At the GFN1-xTB (tight binding) level, Ge5Si in P3m1 (at 1 GPa) (remark: without LO-TO splitting) shows a highest phonon wavenumber at q = 0 (without LO–TO splitting) of 327 cm-1.

According to DFT (LDA), BiIn3O6 in R3, rhombohedral (remark: without LO-TO splitting) has a highest phonon wavenumber at q = 0 (without LO–TO splitting) of 595 cm-1.

At the DFT-PBEsol level, SnPb2S3 in Immm (+4.5% biaxial strain in the (001) plane, other dimensions held) (remark: without LO-TO splitting) shows a highest phonon wavenumber at q = 0 (without LO–TO splitting) of 192 cm-1.

According to PET-OMat-S (machine-learned potential), C2Ge2HfSi3 in P3m1, trigonal (remark: without LO-TO splitting) has a highest phonon wavenumber at q = 0 (without LO–TO splitting) of 708 cm-1.

In experiments on ScN (Fm-3m), the highest zone-centre phonon is 340.7 cm⁻¹ (film, spectroscopic ellipsometry). According to vdW-DF-cx, rock-salt ScN in Fm-3m (remark: without LO-TO splitting) has a highest phonon wavenumber at q = 0 (without LO–TO splitting) of 309 cm-1.

Experiment gives BaC2 (I4/mmm) a highest zone-centre phonon of 1831 cm⁻¹ (powder, Raman). At the DFT-PBE level, CaC2-type barium dicarbide (remark: without LO-TO splitting) shows a highest phonon wavenumber at q = 0 (without LO–TO splitting) of 1845 cm-1.

According to PET-OMat-S (machine-learned potential), Cu2Ir2NiRu3 in C222, orthorhombic (remark: without LO-TO splitting) has a highest phonon wavenumber at q = 0 (without LO–TO splitting) of 240 cm-1.

According to PET-OMAD-S (machine-learned potential), AsBrHgPb in R3m, rhombohedral (remark: without LO-TO splitting) has a highest phonon wavenumber at q = 0 (without LO–TO splitting) of 233 cm-1.

At the rVV10 level, plumbous bromide in R-3m, rhombohedral (remark: without LO-TO splitting) shows a highest phonon wavenumber at q = 0 (without LO–TO splitting) of 123 cm-1.

According to DFT-PBE, CO4Sn in I-4, tetragonal (ε_biax = -2.4% in the (001) plane) (remark: without LO-TO splitting) has a highest phonon wavenumber at q = 0 (without LO–TO splitting) of 952 cm-1.

According to MACE-MPA-0 (machine-learned potential), L12 AuCu3 (remark: without LO-TO splitting) has a highest phonon wavenumber at q = 0 (without LO–TO splitting) of 202 cm-1.

At the SevenNet-l3i5 (machine-learned potential) level, HfN4SiZr2 in Pmm2, orthorhombic (remark: without LO-TO splitting) shows a highest phonon wavenumber at q = 0 (without LO–TO splitting) of 602 cm-1.

According to DFT-PBE, Mg5O6Zn in P2/m, monoclinic (uniaxial strain ∥ [001]: -3.6%) (remark: without LO-TO splitting) has a highest phonon wavenumber at q = 0 (without LO–TO splitting) of 626 cm-1.

According to PET-MAD-S 1.6+D3(BJ) (machine-learned potential), AuF4Ga in Cmmm, orthorhombic (remark: without LO-TO splitting) has a highest phonon wavenumber at q = 0 (without LO–TO splitting) of 573 cm-1.

According to DFT-PBE, CuLiO in I4/mmm, tetragonal (remark: without LO-TO splitting) has a highest phonon wavenumber at q = 0 (without LO–TO splitting) of 592 cm-1.

According to GFN1-xTB (tight binding), cooperite (platinous sulfide) (strained +5.4% in shear between [110] and [001]) (remark: doubtful: it relaxed to a cell whose proportions differ from the given one's by over 8%; without LO-TO splitting) has a highest phonon wavenumber at q = 0 (without LO–TO splitting) of 371 cm-1.

At the DFT-r2SCAN level, L10 GaTi (ε_biax = +2.4% in the (001) plane) (remark: without LO-TO splitting) shows a highest phonon wavenumber at q = 0 (without LO–TO splitting) of 270 cm-1.

When PbTiO3 (P4mm) is measured, the highest zone-centre phonon is 794 cm⁻¹ (tetragonal, single crystal, A1(LO3) mode, Raman). At the DFT-PBEsol level, tetragonal PbTiO3 in P4mm (remark: without LO-TO splitting) shows a highest phonon wavenumber at q = 0 (without LO–TO splitting) of 653 cm-1.

According to PET-OMAD-S+D3(BJ) (machine-learned potential), AgCl4In in C2/m, monoclinic (ε_biax = -1.5% in the (100) plane) (remark: without LO-TO splitting) has a highest phonon wavenumber at q = 0 (without LO–TO splitting) of 298 cm-1.

According to DFT-PBEsol, AuBi2Ga in P4/mmm, tetragonal (remark: without LO-TO splitting) has a highest phonon wavenumber at q = 0 (without LO–TO splitting) of 102 cm-1.

At the DFT-PBEsol level, copper scandium oxide in R3m, rhombohedral (remark: without LO-TO splitting) shows a highest phonon wavenumber at q = 0 (without LO–TO splitting) of 573 cm-1.

At the DFT-PBEsol level, BaSrTi2O6 in Pmm2 (remark: without LO-TO splitting) shows a highest phonon wavenumber at q = 0 (without LO–TO splitting) of 717 cm-1.

At the DFT-PBE level, a 2D sheet of dibismuth tritelluride (remark: without LO-TO splitting) shows a highest phonon wavenumber at q = 0 (without LO–TO splitting) of 141 cm-1.

At the optB88-vdW level, delafossite LuAgO2 in R-3m (+1.5% uniaxial strain along [11-20]) (remark: without LO-TO splitting) shows a highest phonon wavenumber at q = 0 (without LO–TO splitting) of 587 cm-1.

At the MACE-MPA-0 (machine-learned potential) level, Co4GeSn in P-6m2, hexagonal (remark: without LO-TO splitting) shows a highest phonon wavenumber at q = 0 (without LO–TO splitting) of 290 cm-1.

According to optB86b-vdW, LiMgPdHg in F-43m (remark: without LO-TO splitting) has a highest phonon wavenumber at q = 0 (without LO–TO splitting) of 341 cm-1.

At the DFT (LDA) level, titanium(III) nitride (remark: without LO-TO splitting) shows a highest phonon wavenumber at q = 0 (without LO–TO splitting) of 552 cm-1.

According to rVV10, Ge4SSe2Te in Pm, monoclinic (ε_biax = +0.75% in the (001) plane) (remark: without LO-TO splitting) has a highest phonon wavenumber at q = 0 (without LO–TO splitting) of 273 cm-1.

At the DFT-PBEsol level, Ge2MgO6Zn in C2/c, monoclinic (remark: without LO-TO splitting) shows a highest phonon wavenumber at q = 0 (without LO–TO splitting) of 811 cm-1.

According to SevenNet-0 (machine-learned potential), AsEuPZn2 in P3m1, trigonal (remark: without LO-TO splitting) has a highest phonon wavenumber at q = 0 (without LO–TO splitting) of 245 cm-1.

At the DFT-PBE level, Cl2CsNa in R-3m, rhombohedral (remark: without LO-TO splitting) shows a highest phonon wavenumber at q = 0 (without LO–TO splitting) of 154 cm-1.

According to SevenNet-l3i5+D3(BJ) (machine-learned potential), AlN5Sc4 in R-3m, rhombohedral (remark: without LO-TO splitting) has a highest phonon wavenumber at q = 0 (without LO–TO splitting) of 764 cm-1.